First-principles data

Compound  Space group  observed  Functional  Result
BaCuAl2  Cmcm  -  r2SCAN  resistivity at 300 K (a) 23 μΩ cm; resistivity at 300 K (b) 52 μΩ cm; resistivity at 300 K (c) 21 μΩ cm
orthorhombic Mo2NiB2  -  resistivity 41.5 μΩ cm  r2SCAN  resistivity at 300 K (a) 25 μΩ cm; resistivity at 300 K (b) 22 μΩ cm; resistivity at 300 K (c) 25 μΩ cm
KHg2-type SrAl2  -  -  r2SCAN  resistivity at 300 K (a) 17 μΩ cm; resistivity at 300 K (b) 48 μΩ cm; resistivity at 300 K (c) 35 μΩ cm
YPt5Sb  P4/mmm  -  r2SCAN  resistivity at 300 K (a) 20 μΩ cm; resistivity at 300 K (c) 13 μΩ cm
Ta2Te  P4/nmm  -  r2SCAN  resistivity at 300 K (a) 170 μΩ cm; resistivity at 300 K (c) 730 μΩ cm
Ti4AlCN2  P63/mmc  -  r2SCAN  resistivity at 300 K (a) 84 μΩ cm; resistivity at 300 K (c) 140 μΩ cm
ScZr2N3  Immm  -  r2SCAN  resistivity at 300 K (a) 12 μΩ cm; resistivity at 300 K (b) 12 μΩ cm; resistivity at 300 K (c) 16 μΩ cm
Ni3Sn4  R-3m  Ni3Sn4 (C2/m): resistivity 28.5 μΩ cm (293 K), resistivity 28.5 μΩ cm (polycrystal, 295 K, van der Pauw)  r2SCAN  resistivity at 300 K (a) 5.6 μΩ cm; resistivity at 300 K (c) 14 μΩ cm
ThNiSi  I41md  -  r2SCAN  resistivity at 300 K (a) 71 μΩ cm; resistivity at 300 K (c) 99 μΩ cm
LaZnSn  P63/mmc  -  r2SCAN  resistivity at 300 K (a) 47 μΩ cm; resistivity at 300 K (c) 100 μΩ cm
Ba3GaGe3  Imm2  -  r2SCAN  resistivity at 300 K (a) 56 μΩ cm; resistivity at 300 K (b) 210 μΩ cm; resistivity at 300 K (c) 1000 μΩ cm
LaNiZnSn2  P4/nmm  -  PBEsol + spin-orbit coupling  resistivity at 300 K (a) 16 μΩ cm; resistivity at 300 K (c) 54 μΩ cm
Ru2Si  Pnma  -  r2SCAN  resistivity at 300 K (a) 58 μΩ cm; resistivity at 300 K (b) 26 μΩ cm; resistivity at 300 K (c) 47 μΩ cm
TaMoC  P4/nmm  -  r2SCAN  resistivity at 300 K (a) 31 μΩ cm; resistivity at 300 K (c) 40 μΩ cm
ScAu4  I4/m  -  r2SCAN  resistivity at 300 K (a) 11 μΩ cm; resistivity at 300 K (c) 11 μΩ cm
ZrNbC2  R-3m  Zr0.5Nb0.5C (alloy, Fm-3m): resistivity 68 μΩ cm (before irradiation)  r2SCAN  resistivity at 300 K (a) 24 μΩ cm; resistivity at 300 K (c) 20 μΩ cm